DFT results

crystal, space group, case, measured, theory, remark, result
cubic GeTiO3, Pm-3m, -, -, PBEsol, -, calculated band gap 2.03 eV
willemite-II Si3N4, -, -, "Si3N4 (P63/m): Young's modulus = 310 GPa (ceramic, hot-pressed, >95% Si3N4); Si3N4 (phase not stated): shear modulus = 123 GPa", MACE-MPA-0 (machine-learned potential), -, G_Hill 152.8 GPa; E_Hill 383.1 GPa; C11 383.3 GPa; C12 197.4 GPa; C44 213.2 GPa
monoclinic Si5C3, Cm, -0.8% biaxial strain in the (001) plane, -, r2SCAN, -, "near-Fermi-level density of states (DOS, window half-width ≈ 0.2 eV) 0.108 states/eV per atom; energy difference ΔE with respect to the unstrained lattice 1.547 meV atom⁻¹; average in-plane stress (tensile positive) -2.155 GPa"
BaCaHf2O6, P4/mmm, -, -, PBE, -, atomic volume 14.4 Å³ per atom
trigonal Sc2InN3, P-3m1, "+2% biaxial strain in the (10-10) plane, other dimensions held", -, PBEsol, -, calculated band gap 0.69 eV
orthorhombic Li2VSe2, Fmm2, -2% biaxial strain in the (001) plane, -, PET-OMat-S (machine-learned potential), -, atomic volume 20.1 Å³ per atom
monoclinic IrCo2PdSi4, Pm, -, -, MACE-MPA-0 (machine-learned potential), -, formation energy -0.57 eV atom⁻¹
monoclinic ordered Sc0.5Al0.5N, C2/m, +1.6% biaxial strain in the (010) plane, -, vdW-DF-cx, -, average electron effective mass 0.35 m₀
tetragonal Na4BaS2Cl2, P4/mmm, -, -, PET-MAD-S 1.6 (machine-learned potential), without LO-TO splitting, maximum zone-center phonon frequency (no LO-TO splitting) 320 cm-1
BaCaFeH6, F-43m, -, -, HSE06, -, calculated smallest direct gap 3.265 eV
Fe2CoPt, Amm2, -, -, PBE, -, mass density 11.90 g/cm3; avg. NN distance rNN 2.543 Å; cell parameter a 7.236 Å; b lattice parameter 3.778 Å; c-axis lattice parameter 11.20 Å; mean distance between the platinum site and the 12 closest atoms 2.648 Å
orthorhombic Na4CoPd, Fmmm, -, -, PBE, -, largest single-site spin moment (m_max) 1.750 μ_B
Zn2Sb, P4/nmm, -, -, LDA, -, "near-Fermi-level density of states (DOS, window half-width ≈ 0.2 eV) 0.366 states/eV per atom"
cubic Mn3AlC, Pm-3m, at 10 GPa, "Mn3AlC (perovskite type, Pm-3m) at ambient pressure: ordered moment = 1.25 μB (for Mn)", r2SCAN, -, "near-Fermi-level density of states (DOS, window half-width ≈ 0.2 eV) 0.603 states/eV per atom; spin polarization around the Fermi energy -31.91 %; largest single-site spin moment (m_max) 3.018 μ_B"
trigonal In2AlGaN4, P3m1, +1.6% uniaxial strain along [11-20], -, PBEsol, -, calculated smallest direct gap 0.565 eV
trigonal MgCdZnS3, P3m1, "+2.4% biaxial strain in the (0001) plane, other dimensions held", -, r²SCAN+D3(BJ), -, average electron effective mass 0.20 m₀
tetragonal NbP, I41md, "+3% uniaxial strain along [001], other dimensions held", "unstrained NbP (I41md): highest zone-centre phonon = 391 cm⁻¹ (single crystal, Raman at room temperature)", PBE, without LO-TO splitting, maximum zone-center phonon frequency (no LO-TO splitting) 367 cm-1
orthorhombic AgTaO3, Cmcm, -, AgTaO3 (perovskite type): density = 9.244 g/cm³ (X-ray cell volume), PBEsol, -, mass density 6.624 g/cm3; avg. NN distance rNN 1.957 Å; cell parameter a 7.283 Å; b lattice parameter 8.283 Å; c-axis lattice parameter 5.599 Å; mean distance between the silver site and the 4 closest atoms 2.306 Å
WMn3Co4P4, Pm, +0.75% biaxial strain in the (100) plane, -, PBEsol, -, net magnetization 0.84 μB per atom
trigonal HfSeS, P-3m1, -1.5% biaxial strain in the (0001) plane, -, PBE+D3(BJ), -, out-of-plane strain normal to (0001) 0.589 %
orthorhombic Sc3TaO7, C2221, "+1.6% biaxial strain in the (010) plane, other dimensions held", -, PBEsol, -, mh* (harmonic average over directions) 1.531 m₀; energy difference ΔE with respect to the unstrained lattice 6.194 meV atom⁻¹; average in-plane stress (tensile positive) 5.628 GPa
monoclinic BiAsN2F2, C2/c, +1.5% shear strain between [001] and [010], -, PET-MAD-S 1.6+D3(BJ) (machine-learned potential), -, energy difference ΔE with respect to the unstrained lattice 0.211 meV atom⁻¹; shearing stress 0.270 GPa
trigonal In3P2As, P3m1, -0.75% biaxial strain in the (0001) plane, -, HSE06@PBE, -, calculated band gap 1.08 eV
monoclinic SnSSe, Cm, +1.2% biaxial strain in the (100) plane, -, PET-OMAD-S+D3(BJ) (machine-learned potential), -, energy difference ΔE with respect to the unstrained lattice 1.557 meV atom⁻¹; average in-plane stress (tensile positive) 0.897 GPa